Calculated properties

AuBe5-type Ni5Hf / HSE / average volume per atom: 12 Å3/atom
PbS2 [I4/mcm] / r²SCAN0 / average volume per atom: 24 Å3/atom
monoclinic MoGeO2 [C2/m] / r²SCAN+rVV10 / average volume per atom: 12 Å3/atom
rhombohedral Ni4SrO8 [R-3m] / MACE-MPA-0 (machine-learned potential) / average volume per atom: 13 Å3/atom
hexagonal CoIrTa [P6_3/mmc] / optB88-vdW / average volume per atom: 14 Å3/atom
CaAg2Se4 [I41/a] / LDA / average volume per atom: 23 Å3/atom
cubic GaGd3O [Pm-3m], [001] axis strained uniaxially by -3.6% / r²SCAN (remark: not the ground state) / average volume per atom: 21 Å3/atom
trigonal Sc3As2S [P-3m1] / LDA / average volume per atom: 18 Å3/atom
rhombohedral SnPb3O6 [R-3], 1.5 GPa / PET-OMat-S (machine-learned potential) / average volume per atom: 15 Å3/atom
orthorhombic Pd5NiHf3Mg3 [Cmm2], 4 GPa / r²SCAN / average volume per atom: 16 Å3/atom
orthorhombic Ag3AuLa2 [Pmm2], 3 GPa / HSE / average volume per atom: 24 Å3/atom
rhombohedral HgCaBr2 [R-3m] / r²SCAN / average volume per atom: 42 Å3/atom
CuInO2 [C2/m] / r²SCAN / average volume per atom: 14 Å3/atom [experiment: CuInO2 (R-3m): volume = 13.60 Å³/atom (diffraction)]
tetragonal Cu2LaP2 [I4/mmm] / PET-OMat-S (machine-learned potential) / average volume per atom: 17 Å3/atom
tetragonal CuMgSr2 [P4mm] / HSE / average volume per atom: 33 Å3/atom
trigonal CdMgSTe [P3m1], [0001] axis strained uniaxially by -0.5% / r²SCAN / average volume per atom: 29 Å3/atom
corundum-type V2O3 / GGA-PBEsol (remark: doubtful) / average volume per atom: 9 Å3/atom [experiment: volume = 9.88 Å³/atom (diffraction)]
tetragonal RbKCs2Te2 [P-4m2] / r²SCAN+rVV10 / average volume per atom: 53 Å3/atom
tetragonal Zr2ScMgN [P4/mmm] / LDA / average volume per atom: 17 Å3/atom
Mo / OFR2 / average volume per atom: 15 Å3/atom [experiment: volume = 15.59 Å³/atom (diffraction)]
V2O5 [P-1], at 6 GPa / HISS / average volume per atom: 12 Å3/atom [experiment: V2O5 (Pmmn) at ambient pressure: volume = 12.65 Å³/atom (diffraction)]
monoclinic ZnPb2HgTe4 [C2/m] / GGA-PBEsol / average volume per atom: 29 Å3/atom
tetragonal ScZn2LiSe4 [I-42m] / vdW-DF2 / average volume per atom: 27 Å3/atom
trigonal Ge3Si2C [P3m1], +0.8% (11-20) biaxial strain / PET-OMat-S (machine-learned potential) / average volume per atom: 19 Å3/atom
LaAuGa6 [P4/mmm], at 5 GPa / optB88-vdW / average volume per atom: 19 Å3/atom
tetragonal Zn2MgO3 [I-4m2], 5 GPa / r²SCAN / average volume per atom: 11 Å3/atom
Cs2FeCdC6N6 [Fm-3m], at 4 GPa / PET-MAD-S 1.6 (machine-learned potential) / average volume per atom: 18 Å3/atom
tetragonal CuRbO [I4/mmm] / r²SCAN+D3(BJ)-ATM / average volume per atom: 21 Å3/atom [experiment: volume = 22.04 Å³/atom (diffraction)]
trigonal RuWN2 [P3m1] / r²SCAN (remark: doubtful: it relaxed to a cell whose proportions differ from the given one's by over 8%) / average volume per atom: 12 Å3/atom
rhombohedral In3O2 [R-3m] / PET-OMAD-S (machine-learned potential) / average volume per atom: 18 Å3/atom
monoclinic Ga2In2AsP2Sb [P2], -2% (100) biaxial strain / LDA / average volume per atom: 24 Å3/atom
tetragonal CoKO2 [P4/nmm] / LDA+U (remark: not the ground state) / average volume per atom: 14 Å3/atom [experiment: volume = 14.36 Å³/atom (diffraction)]